1. TaNbN2 [P-3m1]: SevenNet-0 (machine-learned potential) (remark: without LO-TO splitting) maximum zone-center phonon frequency (no LO-TO splitting) 555 1/cm
2. SnSi2 [I4/mmm]: DFT-LDA (remark: doubtful: it includes the strain energy of another functional's geometry) E − E(P3m1) 176.9 meV per atom
3. NbWSTe3 [P3m1]: r2SCAN+rVV10 calculated E$_{gap}$ 0.00 eV
4. InB$_{3}$N$_{4}$ [No. 187]: PBE+D3(BJ) calculated E$_{gap}$ 0.00 eV
5. Fe3Au3O8 [R32], -3% biaxial strain in the (0001) plane, other dimensions held: DFT (PBE) mean distance to the closest neighbouring atom 1.883 Å, minimum distance from Fe to its nearest neighbors 1.813 Å, longest Fe bond length in the first coordination shell 1.883 Å
6. Ta$_{2}$NbC$_{3}$ [No. 139]: DFT (PBE) formation enthalpy -0.64 eV atom⁻¹
7. KTlCl$_{2}$ [No. 164], with the lattice vectors of KTlBr$_{2}$: PET-MAD-S 1.6 (machine-learned potential) (remark: without LO-TO splitting) maximum zone-center phonon frequency (no LO-TO splitting) 128 1/cm
8. InGaCuO$_{4}$ [No. 160]: CHGNet 0.3.0 (machine-learned potential) lowest optical-branch frequency at the BZ center (negative for an imaginary mode) 75.87 1/cm
9. In$_{2}$GaAlO$_{6}$ [No. 8]: HSE06@PBE calculated E$_{gap}$ 2.83 eV
10. MoReSe$_{4}$, atomically thin sheet, uniaxially strained by +1.5% along a shortest lattice vector: PET-MAD-S 1.6 (machine-learned potential) energy relative to the unstrained structure 0.961 meV per atom, in-plane uniaxial stress (+ tensile, − compressive) 0.631 N/m
11. HfMoO$_{5}$ [No. 12], -2.4% uniaxial deformation along [100]: PET-OMat-S (machine-learned potential) mean atomic volume 14.5 Å³ per atom
12. Ru3IrO8 [P2/m], +3% shear strain between [100] and [001]: MACE-MPA-0 (machine-learned potential) energy relative to the unstrained structure 4.162 meV per atom, τ$_{shear}$ 4.093 GPa
13. HfTiSi$_{2}$O$_{8}$ [No. 47]: r2SCANh calculated E$_{gap}$ 2.86 eV
14. ZrTi$_{2}$MoN$_{4}$ [No. 160], under biaxial strain of +1.2% in the (10$\bar{1}$0) plane: DFT (PBEsol) lattice constant a 3.033 Å, c-axis lattice parameter 30.31 Å, density ρ 6.915 g/cc, mean distance to the closest neighbouring atom 2.135 Å, minimum distance from N to its nearest neighbors 2.106 Å, longest N bond length in the first coordination shell 2.250 Å
15. YTaO$_{4}$ [No. 115]: DFT (PBEsol) calculated E$_{gap}$ 2.27 eV [lab value: YTaO4 (phase not stated): optical gap 5.1 eV (absorbance spectrum)]
16. RuSi [No. 198], with the lattice vectors of CoSi: PBEsol0 (remark: doubtful) calculated minimum direct energy gap 1.278 eV
17. Mg$_{2}$CdZnO$_{4}$ [No. 123]: MACE-MPA-0 (machine-learned potential) (remark: without LO-TO splitting) maximum zone-center phonon frequency (no LO-TO splitting) 535 1/cm
18. MgHfSi2O7 [C2]: HSE06@PBE calculated minimum direct energy gap 6.638 eV
19. Mo$_{3}$Ir$_{3}$Ge$_{2}$Si [No. 174], with the lattice vectors of Mo$_{3}$Co$_{3}$Ge$_{2}$Si: DFT-LDA calculated E$_{gap}$ 0.00 eV
20. ordered Ga$_{0.8}$Al$_{0.2}$P [No. 44]: PET-OMat-S (machine-learned potential) mean atomic volume 20.9 Å³ per atom
21. H2CdO2 [P-3m1], -1.5% uniaxial strain along [0001]: PBE+D3(BJ) mean atomic volume 9.9 Å³ per atom [lab value: unstrained H2CdO2 (Cm): volume 9.85 Å³/atom (diffraction)]
22. VTaC2 [P-6m2]: DFT (PBE) mean atomic volume 12.1 Å³ per atom
23. Ga$_{2}$Al$_{2}$GeO$_{8}$ [No. 12], +2% uniaxial deformation along [001]: DFT (PBEsol) energy relative to the unstrained structure 3.214 meV per atom, applied uniaxial stress (σ > 0 for tension) 5.152 GPa
24. ScGaO$_{3}$ [No. 62]: rSCAN calculated E$_{gap}$ 5.08 eV